Mg16Ti3Si5O32 (Pm) was studied in r²SCANh, where its cell volume per atom equals 10.6 Å³ per atom. Eu2IrIn (Fm-3m) was studied in r2SCAN, where its cell volume per atom equals 24.8 Å³ per atom. CeScS2 (Fd-3m) was studied in PBE, where its cell volume per atom equals 20.4 Å³ per atom. A15 Mo3Pt (Pm-3n) was studied in r2SCAN, where its cell volume per atom equals 15.5 Å³ per atom. Measurements on Mo3Pt (Pm-3n) find a volume of 15.50 Å³/atom (diffraction). Within PBE, NaTl2TaS4 (Ama2) is found to have a cell volume per atom of 28.0 Å³ per atom. Within r²SCAN+rVV10, FeSeBr (Pca21) is found to have a cell volume per atom of 26.8 Å³ per atom. beryllium chloride (I-42d) was studied in r²SCAN+U, where its cell volume per atom equals 20.9 Å³ per atom. Experiment gives BeCl2 (Ibam) a volume of 22.58 Å³/atom (diffraction). Within PBE, YGe (Pnma) is found to have a cell volume per atom of 22.9 Å³ per atom. Fe2NiSi6 (Cmmm) was studied in PBE, where its cell volume per atom equals 12.8 Å³ per atom. Within r2SCAN, Zr5S9Cl2 (C2/m) is found to have a cell volume per atom of 25.1 Å³ per atom. Within r²SCAN+U+rVV10, Na2CuV2F14 (P-1) is found to have a cell volume per atom of 12.6 Å³ per atom. BaCuScTe3 (Cmcm) was studied in HSEsol, where its cell volume per atom equals 28.4 Å³ per atom. CaGe2Cl4 (C2/m) was studied in HSEsol, where its cell volume per atom equals 25.0 Å³ per atom. Within r²SCAN+U, KFeThO4 (P4/nmm) is found to have a cell volume per atom of 14.5 Å³ per atom. Within r2SCAN, Rb3CuC4 (P63/mmc) is found to have a cell volume per atom of 26.9 Å³ per atom. RbRhF4 (C2/c) was studied in r2SCAN, where its cell volume per atom equals 15.0 Å³ per atom.